Computed values

Q: What does PBE0@PBE give for GaInSe2 (space group R3m, no. 160) (under uniaxial strain of +1.5% in the [1-100] direction) (remark: doubtful: a single step from semilocal orbitals may not be sound here)?
A: The theoretical band gap is 1.39 eV.

Q: What does DFT-r2SCAN give for AlScCu2O4 (space group C2/m, no. 12) (under uniaxial strain of -1% in the [010] direction)?
A: The theoretical band gap is 2.27 eV.

Task: estimate the WC result for TaMoC2 (space group R-3m) (at 3 GPa).
Answer: theoretical band gap 0.00 eV

Task: estimate the HSE03 result for Ba2SnTiO6 (space group P4mm).
Answer: theoretical band gap 3.79 eV

Q: What does PW91 give for TaSiC2 (space group P6_3mc, no. 186)?
A: The theoretical band gap is 0.00 eV.

Q: What does HSE06@PBE give for Ga3P2As (space group P3m1, no. 156)?
A: The theoretical band gap is 2.04 eV.

Q: What does HSE06@PBE give for HgCd2BeSe4 (space group Pmm2, no. 25)?
A: The theoretical band gap is 1.32 eV.

Task: estimate the DFT (LDA) result for GaInSb2 (space group C222, no. 21) (under +3% shear between [010] and [100]).
Answer: theoretical band gap 0.00 eV
When unstrained Ga0.5In0.5Sb (alloy, F-43m) is measured, the band gap is 0.43 eV.

Q: What does optB88-vdW give for SnSSe (space group P3m1, no. 156) (same cell size and shape as GeSSe)?
A: The theoretical band gap is 0.34 eV.
When SnSSe (alloy, P-3m1) is measured, the band gap is 1.59 eV (nanostructure, diffuse reflectance).

Task: estimate the DFT-PBE result for Al2Ga2InAs5 (space group Cm, no. 8) (under uniaxial strain of +2% in the [010] direction).
Answer: theoretical band gap 0.49 eV

Q: What does DFT-PBE give for GeWO5 (space group Pmma)?
A: The theoretical band gap is 0.00 eV.

Task: estimate the DFT-PBE result for Sn2HfPb3O9 (space group P4/mmm, no. 123) (at a pressure of 2.5 GPa).
Answer: theoretical band gap 1.84 eV

Task: estimate the DFT-PBEsol result for Zr2Hf3C5 (space group R-3m, no. 166) (under uniaxial strain of -1% in the [0001] direction).
Answer: theoretical band gap 0.00 eV

Task: estimate the PBE0 result for ZnHgSTe (space group P3m1, no. 156).
Answer: theoretical band gap 1.23 eV

Q: What does GW (G0W0@PBE) give for B2NAs (space group P-6m2, no. 187)?
A: The theoretical band gap is 0.59 eV.

Task: estimate the DFT-r2SCAN result for In2Sc3N5 (space group C2/m, no. 12).
Answer: theoretical band gap 2.00 eV